| crystal | space group | system | method | V/N [Å^3/atom] | experiment |
|---|---|---|---|---|---|
| Ga1 In2 S3 Se1 | P3m1 | at 3 GPa | PBE+D3(BJ) | 23.0 | - |
| Ge1 Ta1 | F4̄3m | - | rVV10 | 25.4 | - |
| Pt1 S4 Sn1 | C2/m | -1% biaxial strain in the (100) plane | LDA | 19.6 | - |
| Ag4 Cd2 In1 Pd1 | R3̄m | at 1.5 GPa | PET-OMat-S (machine-learned potential) | 18.6 | - |
| Janus SnSSe | P3m1 | at 2 GPa | MACE-MPA-0+D3(BJ) (machine-learned potential) | 22.5 | - |
| Au1 Bi1 Hg2 | F4̄3m | - | PBEsol | 23.0 | - |
| TaSnPt2Te8 | P2/m | -0.75% biaxial strain in the (001) plane | r²SCAN+D3(BJ) | 27.6 | - |
| ordered Sn₀.₂Si₀.₃Ge₀.₅ | Imm2 | +3% uniaxial strain along [010] | vdW-DF-cx | 24.8 | - |
| Ge1 O5 Sr1 Ti1 | P2₁/c | +1.2% biaxial strain in the (001) plane | MACE-MPA-0+D3(BJ) (machine-learned potential) | 13.1 | unstrained Ge1 O5 Sr1 Ti1 (P21/c): volume = 12.75 Å³/atom (diffraction) |
| Al1 B1 N2 | P3m1 | +2.4% uniaxial strain along [0001] | PBE | 8.5 | - |
| Hf1 S2 Sb2 Sr1 | P4mm | - | PBEsol | 23.6 | - |
| HfMoSe2Te2 | P2/m | - | r2SCAN | 26.3 | - |